Simulation summary

| formula | space group | case | expt. | functional | cell volume per atom [Å^3/atom] |
|---|---|---|---|---|---|
| trigonal trimagnesium diantimonide | - | - | volume 26.18 Å³/atom (diffraction) | DFT-LDA | 25.3 |
| CuBiZrS4 | Imma, #74 | under an applied pressure of 1 GPa | - | GGA-PBEsol | 21.3 |